Simulation summary

compound, symmetry, system, method, remark, total magnetic moment per atom [μB per atom], measured
MnCoGe, P63/mmc, -, HISS, -, 1.50, "saturation moment per atom 0.9267 μB (hexagonal Ni2In-type, literature measurement)"
TiHf2O5, Cmc21, under an applied pressure of 8 GPa, PBEsol+U, "doubtful: the cells may differ in a second way, such as a distortion that only some of them made, so their differences needn't come from the stated change", 0.25, -
AlCoRuV, P4mm, lattice parameters set to VRuCoGa values, GGA-PBEsol, -, 0.25, -
FeCuBr2I2, P1, under biaxial strain of -1% in the (010) plane, r²SCAN, -, 0.00, -
Co5Al4Ge, P4/mmm, -, GGA-PBEsol, -, 0.13, -
AlSnIr2Fe2Ti2, P-4m2, -, HSE, -, 0.12, -
Mg3NiMn2, P4/mmm, -, BLYP, -, 1.05, -
RhIrMnV, Pmmm, -, optB88-vdW, doubtful, 0.40, -
NiPdFeMn, P2/m, -, optB88-vdW, not the ground state, 1.80, -
Pt3CoY2Si4, P-4m2, -, r2SCAN+rVV10, -, 0.10, -
Cu2CrGeSe4, I-42m, -, BLYP, -, 0.48, -
VTi3O8, C222, -, r²SCAN, -, 0.08, -
SnInFe10, C2/m, -, r²SCAN, -, 2.20, -
In3Pd4Co, P2/m, under biaxial strain of -0.8% in the (001) plane, HSE12, -, 0.00, -
Mn3MgSe2Te2, P3m1, -, r²SCAN, -, 1.88, -
Cu7Cr, Fm-3m, -, MVS, -, 0.53, -
Pd3V, P63/mmc, under biaxial strain of +0.75% in the (0001) plane, r²SCAN, -, 0.35, -
MoAsF6, R-3, -, WC, -, 0.38, -
InTiSc2O6, R3, -, LDA, -, 0.10, -
TlCo2O3, P-1, -, PBE+U, -, 0.83, -
PdCoIr2Si2, P3m1, under biaxial strain of -3% in the (0001) plane, r2SCAN+rVV10, -, 0.20, -
Co3MnHf2, R-3m, under biaxial strain of -1.5% in the (0001) plane, HSE, -, 0.95, -
InMnAgTe3, Cm, ferromagnetic alignment, PBEsol+U, -, 0.83, -
CoMoW2, R-3m, -, GGA-PBEsol, -, 0.19, -